Calculated properties

- tetragonal Hf1 Sb2 (I4/mcm): MACE-MPA-0 (machine-learned potential) (remark: without LO-TO splitting) top zone-centre optical mode 175 cm-1
- monoclinic O2 Si1 (Cc), +1.6% (010) biaxial strain, out-of-plane dimension fixed: HISS calculated minimum vertical band gap 8.412 eV; vs experiment: unstrained O2 Si1 (P42/mnm): optical gap = 8.75 eV (single crystal, 290 K, optical absorption threshold)